DFT results

Formula	Space group	Case	Method	V/N [Å³/atom]	observed
VMn$_{2}$H$_{6}$	No. 71	-	r2SCAN	7	-
UNBr	No. 59	-	r2SCAN+rVV10	25	UNBr (P4/nmm): volume 20.61 Å³/atom (diffraction)
NbCrH$_{7}$	No. 15	-	r2SCAN	9	-
CsLiHg$_{2}$S$_{3}$	No. 160	-	r2SCAN+rVV10	26	-
LiVO$_{2}$	No. 8	spin-paired calculation	r2SCAN+rVV10	8	-
Mn2GaS4	Fd-3m	-	r2SCAN	19	-
ZnPdF$_{6}$	No. 148	-	r2SCAN	12	volume 12.10 Å³/atom (diffraction)
chalcopyrite AuInTe$_{2}$	-	-	HSE06+D3	32	-